FeNbO4 (iron(III) niobate) (space group No. 65) by PBEsol (remark: not the ground state) → volume 11.0 Å3/atom [experiment: FeNbO4 (P2/c): volume = 10.82 Å³/atom (diffraction)]
MoS2 (molybdenum disulphide), substitutional W impurity at the Mo site in a sheet, 1 in 12 by MACE-MPA-0+D3(BJ) (machine-learned potential) → substitutional energy 0.02 eV
Ti3MoSi4 (space group No. 6) by PET-OMAD-S (machine-learned potential) → formation energy per atom -0.74 eV per atom
(100)-oriented BaNi2AsP surface (space group No. 107), 5.9 Å film by PBEsol → mean nearest-neighbour distance 2.421 angstrom, film thickness measured between the outermost atomic centers 4.640 angstrom, minimum distance between any two atoms 2.142 angstrom
TiC (titanium carbide) (space group No. 194) by rVV10 → calculated band gap 0.00 eV
NaBiTi2O6 (bismuth sodium titanate) (space group No. 146), substitutional In impurity at the Ti site (3-fold site), 1 in 8 by r2SCAN → a-axis length 5.479 angstrom, cell length c 13.88 angstrom, average of the 3 shortest interatomic distances from the doping site 2.093 angstrom, lattice volume change on a per-atom basis 2.356 %
(11-20)-oriented Al3As2Sb surface (space group No. 156), 8.3 Å film by HSE06@PBE → CBM depth below vacuum 3.98 eV
rock-salt TiN (space group Fm-3m), O substituting for N, 1 in 16 by PBEsol → a-axis length 4.209 angstrom, average of the 6 shortest interatomic distances from the doping site 2.196 angstrom, lattice volume change on a per-atom basis 0.309 %
In6Se5S (space group Cm) by SevenNet-l3i5+D3(BJ) (machine-learned potential) → volume 25.7 Å3/atom
In3GaO6 (space group No. 146) by PBEsol → low-frequency dielectric constant 13.8
Ti2SiGe (space group No. 10), substitutional Zn impurity at the Ge site, under +1.5% of biaxial strain in the (001) plane (on the ordered crystal's own axes), 1 in 6 by PBEsol → substitutional energy 0.37 eV
(001)-oriented PdNi surface (space group No. 12), 8.6 Å film by MACE-MPA-0 (machine-learned potential) → surface energy per unit area 1.74 J m-2
MnFeSe2 (space group No. 164) by PET-OMat-S (machine-learned potential) → bulk elastic modulus 106 GPa
Ta2O5 (space group Cmmm), (010) surface, 6.5 Å film by PBEsol → ionization potential (IP) 5.65 eV
Cd2HgTe3 (space group I-4m2), (100) surface, 4.7 Å film by LDA → calculated minimum direct band gap 1.573 eV
MoW2Se3Te3, ultrathin sheet by r2SCAN (remark: doubtful: the cell and its end members may not have kept one structure) → enthalpy of mixing from the two-dimensional end members WSeTe and MoSeTe of the same structure type -1.974 meV per atom
PdPb2 (space group No. 140), substitutional Ni impurity at the Pd site, 1 in 8 by SevenNet-0 (machine-learned potential) → substitutional energy 0.92 eV
(100)-oriented Si5C3Ge2 surface (space group No. 5), 11.4 Å film by PBEsol → calculated band gap 0.29 eV
Ca2ZrTiO6 (space group No. 225) by SevenNet-0 (machine-learned potential) → ω_max(Γ) of the simulation cell 866.8 cm-1
(11-20)-oriented AlBN2 surface (space group No. 160), 4.3 Å film by rSCAN (remark: doubtful: it includes the strain energy of another functional's geometry) → surface energy per unit area 1.81 J m-2
Mo2P2O (space group No. 166) by LDA → near-Fermi-level density of states (DOS, window half-width ≈ 0.2 eV) 0.564 states/eV per atom
(010)-oriented GeCSi6 surface (space group No. 8), 5.5 Å film by PBEsol (remark: doubtful: the cells may differ in a second way, such as a distortion that only some of them made, so their differences needn't come from the stated change) → vacuum work function 4.90 eV
Mo (molybdenum), (111) face, 7.3 Å film by PBE → mean nearest-neighbour distance 2.595 angstrom, film thickness measured between the outermost atomic centers 5.941 angstrom, minimum distance between any two atoms 2.501 angstrom
Bi2O2Te (bismuth oxytelluride), film, in (101) orientation,, about 8 Å thick (on the ordered crystal's own axes) by PBEsol → a-axis length 3.967 angstrom, lattice parameter b 13.23 angstrom, mean nearest-neighbour distance 2.350 angstrom, height difference Δz between the highest and lowest atoms 5.853 angstrom